1. rhombohedral Al4C3 [R-3m]: LDA (remark: doubtful: it includes the strain energy of another functional's geometry) formation energy -0.13 eV per atom [experimental value: formation enthalpy -207.3 kJ/mol (298 K, solution calorimetry in hydrochloric acid)]
2. CdZnSeS [Pmm2], -3% biaxial strain parallel to (001): PBE0+D4 calculated smallest direct gap 2.504 eV [experimental value: Cd0.5Zn0.5S0.5Se0.5 (wurtzite, P63mc): band gap 2.45 eV (film, 300 K, optical transmission)]
3. In3AlP2As2 [Cm], +1.5% biaxial strain parallel to (100): LDA volume 25.3 Å³ per atom
4. WMoP2Cl2 [P-6m2]: PBE+D3(BJ) volume 17.0 Å³ per atom
5. SnSiGe2 [Pmm2], pressure: 3 GPa: GGA-PBE lowest optical phonon at the zone centre (negative if imaginary) 58.01 cm⁻¹
6. Zn5Se4Te [I-4m2]: r²SCAN volume 23.8 Å³ per atom
7. Li2AgP [Cmcm]: MACE-MPA-0 (machine-learned potential) volume 16.9 Å³ per atom
8. Sc2InGaO6 (scandium indium gallium oxide) [R32], ordered, space group R32, 100% unlike pairs: GGA-PBE formation energy -2.55 eV per atom
9. WZ AlAs: LDA volume 22.3 Å³ per atom [experimental value: AlAs (F-43m): volume 22.67 Å³/atom (diffraction)]
10. Ge2SiN4 [P2_1/m], +2.4% biaxial strain parallel to (001): GLLB-SC hole mass (harmonic mean over directions) 1.366 m_e
11. ZrTiTa2Si4 (zirconium titanium tantalum silicide) [Pmm2]: revTPSS density of states within about 0.2 eV of the Fermi level 0.489 states/eV per atom
12. HfMo2N3 (hafnium molybdenum nitride) [P-6m2]: LDA (remark: doubtful: it includes the strain energy of another functional's geometry) energy relative to the P-3m1 order 16.68 meV/atom